SnGeS3Se [P1, no. 1] / GGA-PBEsol / volume 26.4 Å^3/atom
Sb2Se3 [Pnma] / PET-OMat-S+D3(BJ) (machine-learned potential) / volume 26.4 Å^3/atom; vs expt.: volume = 27.09 Å³/atom (diffraction)
TiZrSr2O6 [Fm-3m, no. 225] / rigid-ion Morse (force field) / volume 13.1 Å^3/atom
NbNO [I41md] / MACE-MPA-0 (machine-learned potential) / volume 13.5 Å^3/atom; vs expt.: NbNO (P21/c): volume = 10.65 Å³/atom (diffraction)